DFT results

compound; symmetry; case; method; longitudinal wave velocity of the polycrystalline aggregate [km s⁻¹]; transverse elastic wave velocity in the polycrystal [km s⁻¹]; Debye temperature Θ_D from the average sound velocity [K]; measured
elpasolite Cs2NaScF6; -; -; PET-OMAD-S (machine-learned potential); 3.875; 2.167; 279.3; -
zinc oxide (ZnO); F-43m, No. 216; (111) plane strained biaxially by -1%; PBEsol; 5.930; 2.545; 377.6; "unstrained ZnO (P63mc): transverse speed of sound = 2.945 km/s (300 K); unstrained ZnO (hexagonal, point group 6mm, P63mc): longitudinal speed of sound = 6400 m/s (single crystal, extensional mode); unstrained ZnO (wurtzite, P63mc): Debye temperature = 416 K (calorimetric, low-temperature limit)"
L12 LaSn3; Pm-3m, No. 221; -; PET-OMAD-S (machine-learned potential); 3.228; 1.462; 164.4; Debye temperature = 205 K (calorimetric, experimental value quoted from Bucher et al.)
intermetallic Y3Mg2Tl; P-3m1, No. 164; -; PBEsol; 4.032; 2.265; 252.9; -